DFT results

At the HSE06 level, monoclinic SrAl2O4 shows a lattice parameter a of 5.163 angstrom, a lattice constant b of 8.828 angstrom, a length of lattice vector c of 8.466 angstrom and a lattice parameter β of 93.55 deg. In experiments on it, a = 8.447, b = 8.816, c = 5.163 Å (diffraction, on the paper's own axes). According to r2SCANh, hcp Co has a lattice parameter a of 2.463 angstrom and a length of lattice vector c of 4.045 angstrom. When Co (P63/mmc) is measured, a = 2.502, c = 4.061 Å (α, hcp, 298 K). At the BLYP level, hexagonal Zr5Ge3 in P6_3/mcm shows a lattice parameter a of 8.199 angstrom and a length of lattice vector c of 5.716 angstrom. Measurements on it find a = 7.99 Å. According to rVV10, CdSc2S4 thiospinel has a lattice parameter a of 10.837 angstrom. As measured, it has a = 10.733 Å (spinel). At the optB88-vdW level, tetragonal LaPd2As2 in I4/mmm shows a lattice parameter a of 4.361 angstrom and a length of lattice vector c of 10.476 angstrom. According to AM05, Tl3TaS4 in I-43m has a lattice parameter a of 7.695 angstrom. In the lab, Tl3TaS4 (I-43m) shows a = 7.67 Å (diffraction). At the r2SCAN+D3 level, monoclinic CsCdInTe3 in C2/c shows a lattice parameter a of 12.614 angstrom, a lattice constant b of 12.614 angstrom, a length of lattice vector c of 24.545 angstrom and a lattice parameter β of 97.38 deg. According to r2SCAN, hexagonal close-packed Tc has a lattice parameter a of 2.736 angstrom and a length of lattice vector c of 4.380 angstrom. Experimentally, it has a = 2.735, c = 4.388 Å (hcp, 99Tc isotope).